DFT results

formula & symmetry & system & method & remark & result & observed \\
\hline
GaAl3B2As4P2 & Cm & - & r2SCAN+rVV10 & - & orientationally averaged effective hole mass (harmonic average) 0.279 m_e & - \\
Co3Cu & I4/mmm & (100) surface, 7.0 Å film & DFT (PBEsol) & - & average DOS within approximately ±0.2 eV of the Fermi level 1.184 states/eV per atom; spin polarization ratio near the Fermi energy -75.63 %; largest local spin magnetic moment μ_spin 1.783 μ_B & - \\
BaIn4 & I4/mmm, no. 139 & (1 0 0) surface plane, 9.9 Å film & DFT (PBE) & doubtful: it includes the strain energy of another functional's geometry & surface energy γ 0.39 J m-2 & - \\
SrSi2 & - & (001) film, about 8 Å thick & AM05 & - & calculated bandgap 0.00 eV & - \\
Ge2Si5 & R3m, no. 160 & B_Si (site 4 of 10), 1 in 30 & PET-OMat-S (machine-learned potential) & - & substitutional energy 0.63 eV & - \\
InGa2N3 & Cmc21, no. 36 & (1 0 0) surface plane, 9.9 Å film & DFT (PBEsol) & - & mean NN distance 1.932 Å; film thickness t from the outermost nuclear positions 8.509 Å; shortest interatomic distance d_min 1.834 Å & - \\
Ga2CO & R3m, no. 160 & F_O, 1 in 7 & DFT (PBEsol) & - & average DOS within approximately ±0.4 eV of the Fermi level 0.106 states/eV per atom & - \\
PtPd3Ni2Si3 & Amm2, no. 38 & - & WC & - & average DOS within approximately ±0.2 eV of the Fermi level 0.216 states/eV per atom & - \\
WSTe & R3m & sheet, 2 layers & PBE0@PBE & - & calculated bandgap 1.28 eV & - \\
LaIrSi3 & I4mm, no. 107 & - & DFT (LDA) & - & average DOS within approximately ±0.4 eV of the Fermi level 0.325 states/eV per atom & - \\
Mo2S3Se & P-3m1 & P substituting for S (site 1 of 3), 1 in 18 & DFT (LDA) & doubtful: it includes the strain energy of another functional's geometry & substitutional energy 1.83 eV & - \\
WNi & P4/mmm, no. 123 & (1 1 0) surface plane, 9.4 Å film & DFT (PBE) & - & average DOS within approximately ±0.2 eV of the Fermi level 0.904 states/eV per atom & - \\
Fe5Co3 & Im-3m, no. 229 & Mn_Co, 1 in 12 & DFT (PBEsol) & doubtful & average DOS within approximately ±0.4 eV of the Fermi level 0.675 states/eV per atom & - \\
B2 PdAl & - & - & DFT (PBE) & - & V/N 14.6 Å³ per atom & - \\
ordered Ge0.625Si0.375 & Pmm2, no. 25 & As_Ge (next to 4 Ge), 1 in 20 & DFT (LDA) & doubtful: it includes the strain energy of another functional's geometry & substitutional energy 0.68 eV & - \\
InGaAlAs3 & P3m1, no. 156 & - & MACE-MPA-0+D3(BJ) (machine-learned potential) & - & V/N 24.6 Å³ per atom & - \\
MoGeSi & Cmmm, no. 65 & (0 1 0) surface plane, 12.1 Å film & DFT (PBE) & - & average DOS within approximately ±0.2 eV of the Fermi level 0.428 states/eV per atom & - \\
layered LiTiO2 & - & Bi_Ti, 14.3% Bi & DFT (PBE) & doubtful & average DOS within approximately ±0.4 eV of the Fermi level 0.422 states/eV per atom & - \\
CrMnB8 & C2/m & (100) surface, 5.4 Å film & MACE-MPA-0 (machine-learned potential) & - & surface energy γ 3.47 J m-2 & - \\
BaAg2TiSe4 & I222, no. 23 & (0 0 1) surface plane, 12.6 Å film & PET-MAD-S 1.6 (machine-learned potential) & - & surface energy γ 0.29 J m-2 & - \\
PbSnSe3 & P3m1 & - & DFT (LDA) & - & calculated bandgap 0.00 eV & - \\
CuGaPCl & I212121 & Si substituting for Ga, 25% Si & DFT (PBE) & - & average of the 4 shortest interatomic distances from the doping site 2.173 Å; atomic volume change ΔΩ/Ω_0 6.604 % & - \\
Hg2GeO4 & Fddd, no. 70 & - & PBE+D3(BJ) & doubtful & lattice parameter a 6.668 Å; unit cell dimension b 10.80 Å; lattice constant c 11.68 Å & a = 6.603, b = 10.596, c = 11.485 Å (diffraction, on the paper's own axes) \\
CuAl3 & Pm-3m, no. 221 & (1 1 1) surface plane, 11.4 Å film & DFT (PBEsol) & - & work function 4.04 eV & - \\